Simulation summary

We ran GGA-PBEsol on RuCo (space group Pm, no. 6) (+1.5% biaxial strain in the (001) plane) and found that its magnetic moment is 0.5 μ_B/atom.

When TiTa$_2$Nb$_3$N$_6$ (space group P3m1, no. 156) (+1.6% biaxial strain in the (0001) plane, other dimensions held) is calculated with PET-MAD-S 1.6 (machine-learned potential), the E$_{strained}$ − E$_{unstrained}$ is 10.53 meV/atom and the mean in-plane stress (negative in compression) is 9.620 GPa.

When MoTaSe$_4$ (space group P$\bar{6}$m2, no. 187) is calculated with PBE+D3(BJ), the theoretical density is 7.987 g/cm³, the average nearest-neighbour interatomic distance is 2.562 Å, the a-axis lattice constant is 3.354 Å, the c is 12.65 Å and the avg. NN distance at the Ta site (6 neighbors) is 2.581 Å.

We ran MACE-MPA-0+D3(BJ) (machine-learned potential) on ordered WS$_{0.5}$Se$_{1.5}$ (space group Pmn2$_1$, no. 31) and found that its mean atomic volume is 20 A^3/atom.

Experiment gives Cu (Fm-3m) at ambient pressure a density of 8960 kg/m³ (at STP). When hcp Cu (space group P63/mmc) (at 9 GPa) is calculated with GGA-PBEsol, the a-axis lattice constant is 2.478 Å, the c is 4.049 Å, the theoretical density is 9.799 g/cm³, the average nearest-neighbour interatomic distance is 2.478 Å and the minimum distance from Cu to any other atom is 2.478 Å.

We ran LDA+U on GdPtHgCd (space group F$\bar{4}$3m, no. 216) and found that its magnetic moment is 1.8 μ_B/atom.

When InVC$_2$ (space group P3m1, no. 156) is calculated with GGA-PBE (remark: doubtful), the N(E) within ~0.2 eV of E$_F$ is 0.325 states/eV per atom.

When unstrained AuSn (P63/mmc) is measured, the volume is 22.35 Å³/atom (diffraction). When δ-AuSn (space group P63/mmc) (-2% uniaxial strain along [1-100]) is calculated with GGA-PBE, the mean atomic volume is 24 A^3/atom.